{"formula": "AgHg2GaTe4", "sg": "Cm", "xc": "HSE06+D3", "formation energy per atom [eV per atom]": -0.2}
{"formula": "Zn7O6Cl2", "sg": "P-4m2", "xc": "r2SCAN+rVV10", "formation energy per atom [eV per atom]": -1.6}
{"formula": "BaTl3", "sg": "Cmcm", "xc": "r²SCAN", "formation energy per atom [eV per atom]": -0.4}
{"formula": "CeNbO4", "sg": "C2/c", "xc": "r²SCAN", "formation energy per atom [eV per atom]": -3.4}
{"formula": "LiBeF3", "sg": "R3c", "xc": "r2SCAN+rVV10", "formation energy per atom [eV per atom]": -3.4, "measured": "LiBeF3 (phase not stated): formation enthalpy = -1632.6 kJ/mol, or -3.3842 eV/atom"}
{"formula": "LaLuCd2", "sg": "Fm-3m", "xc": "r²SCAN", "formation energy per atom [eV per atom]": -0.3}
{"formula": "Sr8Sb4H2O", "sg": "I4/mmm", "xc": "r2SCAN+rVV10", "formation energy per atom [eV per atom]": -1.4}
{"formula": "K3Li2Au", "sg": "P4/nmm", "xc": "r²SCAN", "formation energy per atom [eV per atom]": -0.2}
{"formula": "ordered K0.5Na0.5H", "sg": "I4_1/amd", "xc": "HSE06+D3", "formation energy per atom [eV per atom]": -0.3}
{"formula": "RbOH·H2O", "sg": "Cmc21", "xc": "rev-vdW-DF2", "formation energy per atom [eV per atom]": -1.3, "measured": "RbOH(H2O) (phase not stated): formation enthalpy = -178.98 kcal/mol, or -1.2936 eV/atom (single crystal, 298 K)"}
{"formula": "SrZnGeS4", "sg": "I-4", "xc": "PBEsol", "formation energy per atom [eV per atom]": -1.0}
{"formula": "Si4O5(PO4)2", "sg": "P-1", "xc": "r²SCAN", "formation energy per atom [eV per atom]": -2.7}
{"formula": "YNi4B4", "sg": "P4_2/nmc", "xc": "r²SCAN", "formation energy per atom [eV per atom]": -0.5}
{"formula": "AgScIn2Br6", "sg": "Fm-3m", "xc": "r²SCAN", "formation energy per atom [eV per atom]": -1.1}
{"formula": "AgInHfBr6", "sg": "R3", "xc": "vdW-DF-cx", "formation energy per atom [eV per atom]": -1.0}
{"formula": "Ti3O5", "sg": "Immm", "xc": "r2SCAN+rVV10", "formation energy per atom [eV per atom]": -3.2, "measured": "Ti3O5 (C2/m): formation enthalpy = -2500 kJ/mol (298 K)"}
{"formula": "KCu2Se2", "sg": "I4/mmm", "xc": "PBEsol", "formation energy per atom [eV per atom]": -0.5}
{"formula": "Li5In2Al2", "sg": "P-3m1", "xc": "r²SCAN", "formation energy per atom [eV per atom]": -0.3}
{"formula": "Sr9MgSi10P20", "sg": "I-4", "xc": "r2SCAN+rVV10", "formation energy per atom [eV per atom]": -0.8}
{"formula": "SrCu", "sg": "Cmcm", "xc": "r²SCAN", "formation energy per atom [eV per atom]": 0.0}
{"formula": "ScAlBr6", "sg": "R3", "xc": "r2SCAN+rVV10", "formation energy per atom [eV per atom]": -1.6}
{"formula": "Mg3In2N", "sg": "R-3m", "xc": "r²SCAN", "formation energy per atom [eV per atom]": -0.4}
{"formula": "In3Te4Cl", "sg": "Cm", "xc": "r2SCAN+rVV10", "formation energy per atom [eV per atom]": -0.6}
{"formula": "alpha-PdCl2", "sg": "Pnnm", "xc": "r2SCAN+rVV10", "formation energy per atom [eV per atom]": -0.7, "measured": "formation enthalpy = -189.9 kJ/mol (298 K)"}
{"formula": "YAlSe3", "sg": "Pm", "xc": "r2SCAN+rVV10", "formation energy per atom [eV per atom]": -1.6}
{"formula": "Tl2TeCl6", "sg": "R-3", "xc": "r2SCAN+rVV10", "formation energy per atom [eV per atom]": -1.0}
{"formula": "BiTeI", "sg": "R-3m", "xc": "rev-vdW-DF2", "formation energy per atom [eV per atom]": -0.3, "measured": "BiTeI (P3m1): formation enthalpy = -82.58 kJ/mol (298 K, EMF data of Aliev and Babanly 2008)"}
{"formula": "NaAl5Ge", "sg": "Cmcm", "xc": "r2SCAN+rVV10", "formation energy per atom [eV per atom]": 0.0}
{"formula": "ThSi2", "sg": "I4_1/amd", "xc": "r²SCAN", "formation energy per atom [eV per atom]": -0.6, "measured": "formation enthalpy = -0.607 eV/atom (Cc (tetragonal, α), 298 K)"}
{"formula": "La6Ge2I5Br2", "sg": "C2/m", "xc": "r2SCAN+rVV10", "formation energy per atom [eV per atom]": -1.6}
{"formula": "Sn3Sb5", "sg": "P-3m1", "xc": "r²SCAN", "formation energy per atom [eV per atom]": 0.0}
{"formula": "PdSbTe", "sg": "P213", "xc": "r²SCAN", "formation energy per atom [eV per atom]": -0.4}